When Ta2NbWC3 (R3m) (at 10 GPa) is calculated with PBEsol, the cell parameter a is 3.073 Å, the length of lattice vector c is 29.59 Å, the crystallographic density Dx is 13.89 g/cm3, the mean nearest-neighbour (NN) spacing is 2.144 Å and the ⟨dNN⟩ (W site, 3-fold coordination) is 2.083 Å.
We ran r2SCAN+D3(BJ) on monoclinic Hf2ZrS2Se4 (Cm) (under 4 GPa) and found that its cell parameter a is 13.16 Å, its b lattice parameter is 3.656 Å, its length of lattice vector c is 8.550 Å, its crystallographic density Dx is 6.881 g/cm3, its mean nearest-neighbour (NN) spacing is 2.570 Å and its smallest first-neighbour distance of zirconium is 2.533 Å.
When monoclinic CoNi3Si8 (C2/m) (uniaxially strained by +1.5% along [010]) is calculated with PBEsol, the cell parameter a is 12.55 Å, the b lattice parameter is 3.849 Å, the length of lattice vector c is 6.506 Å, the crystallographic density Dx is 4.944 g/cm3, the mean nearest-neighbour (NN) spacing is 2.302 Å and the smallest first-neighbour distance of silicon is 2.287 Å.
When orthorhombic TiCrMn (Amm2) is calculated with PBE, the cell parameter a is 7.812 Å, the b lattice parameter is 4.810 Å and the length of lattice vector c is 8.330 Å.
When YTaO4 (P21/c) is calculated with PBE, the cell parameter a is 7.610 Å, the b lattice parameter is 5.348 Å, the length of lattice vector c is 7.601 Å, the crystallographic density Dx is 7.249 g/cm3, the mean nearest-neighbour (NN) spacing is 2.011 Å and the interaxial angle β in the conventional cell is 98.59 °. In the lab, YTaO4 (phase not stated) shows a density of 7.5 g/cm³ (Nb-activated phosphor).
When monoclinic KAu3S2 (C2/m) (uniaxially strained by +1.5% along [001]) is calculated with r²SCAN, the cell parameter a is 17.91 Å, the b lattice parameter is 4.416 Å, the length of lattice vector c is 8.849 Å, the crystallographic density Dx is 7.298 g/cm3, the mean nearest-neighbour (NN) spacing is 2.471 Å and the smallest first-neighbour distance of sulfur is 2.307 Å.
When CuInTe2 (C2/m) (+1% biaxial strain in the (100) plane) is calculated with PBE, the cell parameter a is 7.092 Å, the b lattice parameter is 4.191 Å, the length of lattice vector c is 7.275 Å, the crystallographic density Dx is 7.064 g/cm3, the mean nearest-neighbour (NN) spacing is 2.842 Å and the smallest first-neighbour distance of indium is 3.074 Å. Experiment gives unstrained CuInTe2 (chalcopyrite, I-42d) a density of 6.1 g/cm³.
We ran PBEsol on BaCuSnO4 (I4mm) (at 2.5 GPa) and found that its cell parameter a is 3.800 Å, its length of lattice vector c is 12.90 Å, its crystallographic density Dx is 6.835 g/cm3, its mean nearest-neighbour (NN) spacing is 2.095 Å, its smallest first-neighbour distance of oxygen is 1.901 Å and its maximum distance from O to its first-shell neighbors is 2.129 Å.
When monoclinic Mg2ZnO3 (C2/m) (-1% (001) biaxial strain) is calculated with PBEsol, the cell parameter a is 9.831 Å, the b lattice parameter is 2.964 Å, the length of lattice vector c is 8.507 Å, the crystallographic density Dx is 4.792 g/cm3, the mean nearest-neighbour (NN) spacing is 2.093 Å and the smallest first-neighbour distance of zinc is 2.111 Å.
We ran PBEsol on orthorhombic Sr3Fe2O5 (Immm) (-0.5% (001) biaxial strain) and found that its cell parameter a is 3.529 Å, its b lattice parameter is 3.766 Å, its length of lattice vector c is 20.08 Å, its crystallographic density Dx is 5.657 g/cm3, its mean nearest-neighbour (NN) spacing is 2.087 Å and its smallest first-neighbour distance of iron is 1.883 Å. As measured, Sr3Fe2O5 (Immm) has a = 3.517, b = 3.954, c = 20.917 Å (synchrotron powder X-ray diffraction, on the paper's own axes).
We ran PBEsol on tetragonal Pb2HfTiO6 (P4mm) (+2% (001) biaxial strain) and found that its cell parameter a is 5.736 Å, its length of lattice vector c is 4.109 Å, its crystallographic density Dx is 9.048 g/cm3, its mean nearest-neighbour (NN) spacing is 2.056 Å, its smallest first-neighbour distance of titanium is 1.760 Å and its maximum distance from Ti to its first-shell neighbors is 1.995 Å.
We ran PBEsol on TaWC2 (R-3m) and found that its cell parameter a is 3.110 Å, its length of lattice vector c is 15.19 Å, its crystallographic density Dx is 15.22 g/cm3, its mean nearest-neighbour (NN) spacing is 2.192 Å, its smallest first-neighbour distance of tungsten is 2.186 Å and its maximum distance from W to its first-shell neighbors is 2.186 Å.
When HgNiAs (P4/nmm) (at 1.5 GPa) is calculated with PBE, the cell parameter a is 3.819 Å, the length of lattice vector c is 7.226 Å, the crystallographic density Dx is 10.53 g/cm3, the mean nearest-neighbour (NN) spacing is 2.439 Å and the average distance from the Ni site to the atoms in its nearest-neighbour shell is 2.308 Å.
We ran PBE on orthorhombic MnVO4 (Cmmm) (+1% (001) biaxial strain) and found that its cell parameter a is 6.418 Å, its b lattice parameter is 6.500 Å, its length of lattice vector c is 2.842 Å, its crystallographic density Dx is 4.759 g/cm3, its mean nearest-neighbour (NN) spacing is 1.908 Å and its smallest first-neighbour distance of vanadium is 1.910 Å.
When InGaAlN3 (P3m1) (+1.5% biaxial strain in the (0001) plane) is calculated with PBEsol, the cell parameter a is 3.317 Å, the length of lattice vector c is 15.92 Å, the crystallographic density Dx is 5.550 g/cm3, the mean nearest-neighbour (NN) spacing is 1.966 Å, the smallest first-neighbour distance of nitrogen is 1.887 Å and the maximum distance from N to its first-shell neighbors is 2.195 Å.
When orthorhombic Mn2Co2N (Cmmm) is calculated with PBE, the cell parameter a is 5.737 Å, the b lattice parameter is 6.485 Å, the length of lattice vector c is 2.814 Å, the crystallographic density Dx is 7.668 g/cm3, the mean nearest-neighbour (NN) spacing is 1.914 Å and the smallest first-neighbour distance of nitrogen is 1.881 Å.